Simulation summary

| compound | space group | system | measured | method | theoretical band gap [eV] |
|---|---|---|---|---|---|
| tetragonal Ta-W-Fe compound Ta2WFe | P4/mmm, #123 | spins alternating (001) planes | - | HSE06 | 0.00 |
| Ag2HfS2Se | C2/m | -2% uniaxial strain along [010] | - | HSE06 | 1.86 |
| manganese aluminum boride MAB phase | - | -1.2% biaxial strain in the (100) plane | unstrained Mn2AlB2 (Cmmm): band gap = 0 eV (metallic, no gap) | HSE06 | 0.00 |
| β-indium(III) selenide | R-3m, #166 | - | band gap = 1.31 eV (β) | HSE06+D3(BJ) | 0.62 |